{"compound": "RbLiSnCl6", "space_group": "P312", "system": "at 4 GPa", "method": "HISS", "calculated band-gap energy [eV]": 5.02}
{"compound": "BaLaSn2Ge2", "space_group": "P-3m1", "method": "PET-OMat-S (machine-learned potential)", "lowest q = 0 optical phonon frequency ν_opt (minus sign if imaginary) [cm^-1]": 65.19}
{"compound": "ZnCdGa4O8", "space_group": "C2/m", "method": "DFT-PBEsol", "ΔH_f [eV per atom]": -1.69}
{"compound": "dinickel boride", "space_group": "I4/mcm", "system": "+2% biaxial strain in the (001) plane", "method": "DFT (r2SCAN)", "lowest q = 0 optical phonon frequency ν_opt (minus sign if imaginary) [cm^-1]": 143.5}
{"compound": "Sn2Ge2Te5Se3", "space_group": "P1", "method": "PET-MAD-S 1.6 (machine-learned potential)", "isotropic aggregate V_S [km s⁻¹]": 1.406, "Debye temperature (elastic) [K]": 144.2}
{"compound": "ScAgSn", "space_group": "P-6m2", "method": "DFT-PBEsol", "remark": "doubtful", "phonon-limited basal-plane resistivity at 300 K [μΩ cm]": 41.85, "phonon-limited resistivity along the c axis at 300 K [μΩ cm]": 38.55, "electron-phonon coupling constant λ": 0.544, "electron MFP at 300 K [nm]": 4.660}
{"compound": "Ta2VCo", "space_group": "Immm", "method": "DFT (r2SCAN)", "remark": "doubtful", "net magnetization [μB/atom]": 0.03}
{"compound": "Al2SnS", "space_group": "I-42d", "method": "DFT (LDA)", "remark": "doubtful: it includes the strain energy of another functional's geometry", "ΔH_f [eV per atom]": -0.34}
{"compound": "Sn5GeSi4C2", "space_group": "Cm", "method": "DFT-PBEsol", "maximum phonon frequency at Γ (simulation cell) [cm^-1]": 783.3, "alloy formation enthalpy from the Imm2 parent compounds Ge3Si2C and Sn3Si2C [meV atom⁻¹]": 40.72}
{"compound": "sodium ozonide", "space_group": "P21", "system": "at 10 GPa", "method": "AM05", "remark": "doubtful: the cells may differ in a second way, such as a distortion that only some of them made, so their differences needn't come from the stated change", "N(E) within ~0.2 eV of E_F [states/eV per atom]": 0.537}
{"compound": "Cu2IrGa", "space_group": "P4/mmm", "method": "DFT-PBEsol", "bulk modulus K [GPa]": 206}
{"compound": "hafnium indium carbide MAX phase", "space_group": "P63/mmc", "system": "at 12 GPa", "method": "hybrid DFT (HSE06)", "N(E) within ~0.2 eV of E_F [states/eV per atom]": 0.196}
{"compound": "Pt7Ni2", "space_group": "P-31m", "system": "+1.6% biaxial strain in the (11-20) plane", "method": "SevenNet-0 (machine-learned potential)", "average volume per atom [Å³/atom]": 15.0}
{"compound": "D019 MoRh3", "method": "hybrid DFT (HSE06)", "average volume per atom [Å³/atom]": 13.7, "experiment": "volume = 14.02 Å³/atom (diffraction)"}
{"compound": "chalcopyrite zinc tin arsenide", "system": "-1.6% uniaxial strain along [001]", "method": "PBEsol+U", "E_strain [meV atom⁻¹]": 1.181, "σ (uniaxial, tension positive) [GPa]": -0.935}
{"compound": "Sb6S3Se2Te4", "space_group": "Cm", "method": "optB88-vdW", "remark": "doubtful: the gap is so narrow that the bands may be inverted", "effective mass of electrons [mₑ]": 0.12}